* tetragonal Ag₂CuAsS₄ (I4̄2m): HSE volume 21.4 Å³ per atom
* Ba2Cu3Si (P6/mmm): r²SCAN volume 25.1 Å³ per atom
* tetragonal KNd₂Co₂Si₂ (I4/mmm): r2SCAN+rVV10 volume 25.2 Å³ per atom
* Sc2O2Se (Pnma): r²SCAN volume 15.5 Å³ per atom
* tetragonal BaAgCuSiSe₄ (I4̄): HSEsol volume 24.3 Å³ per atom
* Mg2Zn5O7 (P21): HSE volume 11.9 Å³ per atom
* tetragonal Ru₅Al₈ (I4/mmm): r²SCAN volume 13.6 Å³ per atom
* orthorhombic SrNd₃Al₂O₇N (Amm2): r²SCAN volume 12.3 Å³ per atom
* orthorhombic Ag₂S (Cmcm): HSE volume 22.5 Å³ per atom; vs experiment: Ag2S (P21/c): volume 18.93 Å³/atom (diffraction)
* cubic K₂TaWO₆ (Fm3̄m): r²SCAN volume 12.4 Å³ per atom
* orthorhombic CaLaGe₃ (Cmcm): r²SCAN volume 24.2 Å³ per atom
* PtIn (P4/mmm): r²SCAN volume 17.7 Å³ per atom
* orthorhombic CsCa₃O (Cmcm): r²SCAN volume 44.6 Å³ per atom
* rhombohedral WB₂ (R3̄m): r²SCAN volume 9.5 Å³ per atom; vs experiment: WB2 (P6/mmm): volume 8.03 Å³/atom (diffraction)
* orthorhombic Mn₂GaO₆ (Pbcn): r²SCAN volume 9.3 Å³ per atom
* MgAu2Ga (P63/mmc): r²SCAN volume 18.1 Å³ per atom; vs experiment: volume 17.91 Å³/atom (297 K, diffraction)
* orthorhombic NaSiBO₄ (Pca2₁): r²SCAN volume 10.6 Å³ per atom; vs experiment: NaSiBO4 (P63): volume 10.25 Å³/atom (diffraction)
* Y6ZnS5 (P4/nmm), no spin: r²SCAN volume 21.8 Å³ per atom
* orthorhombic VCr₂C (Cmcm): r²SCAN volume 9.9 Å³ per atom
* Be2V2O7 (P-1): r2SCAN+rVV10 volume 9.2 Å³ per atom
* orthorhombic CsZr₁₂Si₁₂Te₇Se₅I (Amm2): r2SCAN+rVV10 volume 22.3 Å³ per atom
* hexagonal Ti₈Ga₅N₄ (P6̄m2): r²SCAN volume 13.2 Å³ per atom
* monoclinic Li₂Ba(O₂)₂ (C2/c): HSE volume 12.3 Å³ per atom
* trigonal SeS (P3₂21): r²SCAN volume 28.4 Å³ per atom